First-principles data

Calculations on MgSc2S4 (Fd-3m) with QSGW yield an E$_g$^dir (QSGW) of 3.76 eV. Experiment gives MgSc2S4 (Fd-3m) a band gap of 3.0 eV (powder, 300 K, optical).

With QSGW, we obtain for Ga2 O6 Sr3 (I4/mmm) an E$_g$^dir (QSGW) of 5.65 eV.